DFT results

At the DFT-PBE level, Cr₂RuB₂ (#63) shows an a of 2.895 angstrom, a cell length b of 9.987 angstrom and a c-axis lattice parameter of 13.25 angstrom.
According to BLYP, half-Heusler YPdBi has a min. optical phonon freq. at Γ (imag. as negative) of 115.6 1/cm.
According to PET-OMat-S (machine-learned potential), Cu₃PS₂Se₂ (#5) has a V/N of 19 A^3/atom.
According to DFT-PBEsol, HInO₂ (#31) (uniaxial [001] strain of -3%) has a maximum first-shell bond length around oxygen of 1.395 angstrom and a mean strain normal to the load axis of 0.982 %.
According to DFT-PBEsol, antifluorite Li₂Te (#225) (external pressure of 1.5 GPa) has a CBM effective mass of 0.34 mₑ.
At the DFT-PBE level, Mg₂GeSnN₄ (#7) ((001) plane strained biaxially by -1%) shows a maximum first-shell bond length around nitrogen of 2.159 angstrom and a perpendicular strain ε⊥ along the (001) normal of 0.742 %.
At the DFT (LDA) level, GaSbP6 (R3m) (-1% biaxial strain in the (0001) plane) shows an electronic density of states near the Fermi level (within about 0.2 eV) of 0.206 states/eV per atom.
According to DFT (r2SCAN), TiZrO4 (Pmmn) (on the lattice of HfZrO4) has a theoretical E_gap of 2.3 eV. Experiment gives unstrained TiZrO4 (alloy, Pbcn) a band gap of 3.65 eV (diffuse reflectance at room temperature).
At the PW91 level, In2Ga3As5 (R3m) (+3% biaxial strain in the (0001) plane, other dimensions held) (remark: doubtful: the gap is so narrow that the bands may be crossed or inverted) shows a theoretical E_gap of 0.0 eV. In the lab, Ga0.6In0.4As (alloy, F-43m) shows a band gap of 0.9 eV (polycrystal, direct, n-type, extrapolated to 0 K, optical absorption).
According to PW91, VTaO4 (Cmmm) (at 5 GPa) has a theoretical E_gap of 0.0 eV.
According to SevenNet-l3i5 (machine-learned potential), CoRuPt₂Ni₄ (#47) has a heat of formation of 0.0 eV atom⁻¹.
According to vdW-DF, ordered Na₀.₇₅Li₀.₂₅I (#215) has a CBM effective mass of 0.36 mₑ.
At the DFT-PBE level, SnZr₂GeO₈ (#115) shows a theoretical smallest direct gap of 0.969 eV.
According to PBE+D3(BJ), WReSe₄ (#187) has a heat of formation of -0.3 eV atom⁻¹.
According to DFT-PBE, TiRu (#221) (lattice parameters set to TiCo values) has an average nearest-neighbour interatomic distance of 2.582 angstrom and an average distance from the Ru site to its 8 nearest neighbors of 2.582 angstrom.
At the DFT-PBE level, Zr₂Nb₃N₅ (#166) (external pressure of 3 GPa) (remark: doubtful) shows an electronic density of states near the Fermi level (within about 0.2 eV) of 0.461 states/eV per atom.